Computed values

compound; symmetry; system; observed; method; volume per atom [Å³ per atom]
Mg4Pb; P-3m1; -; -; PBEsol+D3; 23.3
BaSrBi4O12; C2/m; +0.8% biaxial strain in the (001) plane; -; PET-OMat-S (machine-learned potential); 17.7
Pt5ZnSi; P4/mmm; -; -; HISS+SOC; 14.9
EuMg5; F-43m; -; EuMg5 (P63/mmc): volume 28.07 Å³/atom (diffraction); DFT (r2SCAN); 26.1
HgZn4S3Se2; I-4m2; -; -; DFT (PBEsol); 21.6
fluorosilane (SiH3F); P21/c; -; -; rVV10; 12.5
AgZn2GaO4; I-42m; -; -; hybrid DFT (HSE06); 12.8
CrRh2Te4; C2/m; -; -; PET-OMat-S (machine-learned potential); 23.2
CsRb2Ag3BiSb; R3m; -; -; optB88-vdW; 34.3
TiSnTaS6; P3m1; uniaxial strain ∥ [11-20]: -1%; -; optB88-vdW; 20.8
ZrPt2Se6; C2/m; ε_biax = +1.2% in the (001) plane; -; rev-vdW-DF2; 22.7
fcc indium; -; -; In (I4/mmm): volume 26.14 Å³/atom (diffraction); DFT (LDA); 24.6